When AgTaO3 (R3c) is calculated with RPBE, the a-axis lattice constant is 5.642 Å and the unit-cell edge length c is 14.040 Å. When AgTaO3 (R3c) is measured, a = 5.528, c = 13.716 Å (trigonal). When chalcopyrite-type ZnGeP2 is calculated with MS2, the a-axis lattice constant is 5.433 Å and the unit-cell edge length c is 10.696 Å. As measured, ZnGeP2 (I-42d) has a = 5.465, c = 10.771 Å (chalcopyrite). When monoclinic SrMgF4 (P2_1, #4) is calculated with HSEsol, the a-axis lattice constant is 7.447 Å, the b-axis lattice constant is 16.752 Å, the unit-cell edge length c is 7.733 Å and the beta is 104.92 degrees. We ran DFT (PBE) on K4Nb2S11 (Pca21) and found that its a-axis lattice constant is 13.530 Å, its b-axis lattice constant is 7.570 Å and its unit-cell edge length c is 18.417 Å. As measured, it has a = 13.107, b = 7.471, c = 17.966 Å (293 K, diffraction, on the paper's own axes). When orthorhombic BaLa2In2S7 (Pbam, #55) is calculated with r2SCAN+D4, the a-axis lattice constant is 11.618 Å, the b-axis lattice constant is 12.443 Å and the unit-cell edge length c is 4.079 Å. We ran DFT (PBE) on chalcopyrite AgInSe2 (I-42d) and found that its a-axis lattice constant is 6.196 Å and its unit-cell edge length c is 12.072 Å. As measured, it has a = 6.091, c = 11.712 Å (chalcopyrite). When spinel CdIn2S4 is calculated with MS2, the a-axis lattice constant is 10.897 Å. Experimentally, CdIn2S4 (Fd-3m) has a = 10.819 Å (spinel). We ran DFT (PBEsol) on 7M weberite Ca2Ta2O7 and found that its a-axis lattice constant is 12.689 Å, its b-axis lattice constant is 7.362 Å, its unit-cell edge length c is 42.374 Å and its beta is 95.65 degrees. We ran HSE06+D3 on InN and found that its a-axis lattice constant is 3.510 Å and its unit-cell edge length c is 5.652 Å. In experiments on it, a = 3.545, c = 5.703 Å (wurtzite). When tetragonal Pb2MnO4 (P-42_1c, #114) is calculated with r2SCAN0, the a-axis lattice constant is 12.835 Å and the unit-cell edge length c is 5.079 Å. As measured, Pb2MnO4 (P-421c) has a = 12.773, c = 5.142 Å (diffraction). When monoclinic FeTe2O5Br (P2_1/c, #14) is calculated with PBE+D3 (remark: D3 may have made this false), the a-axis lattice constant is 13.351 Å, the b-axis lattice constant is 6.635 Å, the unit-cell edge length c is 14.362 Å and the beta is 107.94 degrees. When orthorhombic PbCuAsS3 (Pmn2_1, #31) is calculated with vdW-DF3-opt2, the a-axis lattice constant is 7.657 Å, the b-axis lattice constant is 8.055 Å and the unit-cell edge length c is 8.721 Å. Experiment gives it a = 7.636, b = 8.081, c = 8.747 Å (diffraction, on the paper's own axes). When tetragonal SrC2 (I4/mmm) is calculated with r2SCAN meta-GGA, the a-axis lattice constant is 4.100 Å. Experimentally, it has a = 4.11, c = 6.68 Å (tetragonal). We ran r2SCAN meta-GGA on D024 HfPd3 (P6_3/mmc, #194) and found that its a-axis lattice constant is 5.625 Å and its unit-cell edge length c is 9.232 Å. Measurements on HfPd3 (P63/mmc) find a = 5.593, c = 9.193 Å (D0_24). When orthorhombic Ca2CuO3 (Immm, #71) is calculated with HSE06 hybrid DFT, the a-axis lattice constant is 3.256 Å, the b-axis lattice constant is 3.771 Å and the unit-cell edge length c is 12.208 Å. As measured, it has a = 3.259, b = 3.779, c = 12.239 Å (diffraction, on the paper's own axes). When cristobalite-type BPO4 is calculated with B3LYP, the a-axis lattice constant is 4.442 Å and the unit-cell edge length c is 6.687 Å. Experimentally, it has a = 4.34, c = 6.65 Å (tetragonal, grown by chemical transport). We ran r2SCAN meta-GGA on pyrite-type MnTe2 (Pa-3, #205) and found that its a-axis lattice constant is 6.952 Å. Measurements on it find a = 6.951 Å (pyrite). We ran RPBE on triclinic NaCaB5O6(OH)6·5H2O (P-1, #2) and found that its a-axis lattice constant is 6.965 Å, its b-axis lattice constant is 9.418 Å, its unit-cell edge length c is 13.368 Å, its angle between the b and c axes is 104.07 degrees, its beta is 90.14 degrees and its unit-cell parameter γ is 113.14 degrees. When demicheleite-(Cl) (BiSCl) is calculated with r2SCAN+rVV10, the a-axis lattice constant is 7.815 Å, the b-axis lattice constant is 3.990 Å and the unit-cell edge length c is 9.898 Å. Experiment gives it a = 7.751, b = 3.995, c = 9.992 Å (diffraction, on the paper's own axes). When IrSn2 (Fm-3m) is calculated with BLYP, the a-axis lattice constant is 6.576 Å. In experiments on it, a = 6.34 Å (cF12). We ran optB86b-vdW on laurite (RuS2) and found that its a-axis lattice constant is 5.632 Å. Measurements on RuS2 (Pa-3) find a = 5.6 Å (pyrite, 298 K, X-ray diffraction). When vaesite (NiS2) is calculated with LAK, the a-axis lattice constant is 5.840 Å. In experiments on it, a = 5.688 Å (powder). We ran r2SCAN meta-GGA on LaNiO2 (P4/mmm) and found that its a-axis lattice constant is 3.955 Å and its unit-cell edge length c is 3.359 Å. When LaNiO2 (P4/mmm) is measured, a = 3.958, c = 3.363 Å (infinite-layer tetragonal, 300 K, powder XRD). When monoclinic CoPS3 (C2/m, #12) is calculated with HSE06+D3 (remark: D3 may have made this false), the a-axis lattice constant is 5.844 Å, the b-axis lattice constant is 10.140 Å, the unit-cell edge length c is 6.491 Å and the beta is 107.58 degrees. In the lab, it shows a = 5.844, b = 10.127, c = 6.562 Å (monoclinic C2/m, diffraction, on the paper's own axes).